| compound | symmetry | functional | result | measured |
|---|---|---|---|---|
| AlH2AsO5 | Cm | r²SCAN+rVV10 | net spin moment 0.00 Bohr magnetons per atom | - |
| RhV3B4 | Pmmm | PBE | net spin moment 0.00 Bohr magnetons per atom | - |
| bismuth telluride iodide (BiTeI) | P3m1 | HSE06 | computed min. direct gap 1.73 eV; computed electronic band gap Eg with SOC included 0.44 eV | optical gap 0.45 eV (295 K, indirect edge, includes participating phonon energy, absorption edge); BiTeI (P-3m1): band gap 0.38 eV |
| Ti2GeO6 | C2 | HSE06 | formation enthalpy -2.65 eV atom⁻¹ | - |
| K3Mg2Ti2F13 | Immm | r²SCAN+U | largest local moment 0.69 Bohr magnetons; μ_0M_s 0.00 T; energy gain of the FM state over the most stable alternative spin configuration -23 meV per magnetic atom | - |
| dibarium ferrite (Ba2Fe2O5) | I-42m | HSE06 | computed band-gap energy 3.01 eV | - |
| Na2CrO3 | C2/c | r²SCAN+U | density 3.17 g/cc | - |
| Pt3CoO6 | Cmmm | r²SCAN+U | compression modulus 221 GPa | - |
| CoAgCs2F6 | I4/mmm | r²SCAN+U | net spin moment 0.00 Bohr magnetons per atom | - |
| AlNa3P2 | Ibam | r²SCAN+rVV10 | formation enthalpy -0.64 eV atom⁻¹ | - |
| WBaON2 | Pc | r2SCAN | formation enthalpy -1.56 eV atom⁻¹ | - |
| 1T-PdS2 | P-3m1 | r²SCAN+rVV10 | formation enthalpy -0.25 eV atom⁻¹ | PdS2 (Pbca): formation enthalpy -78 kJ/mol (give or take 0.044, at 298 K) |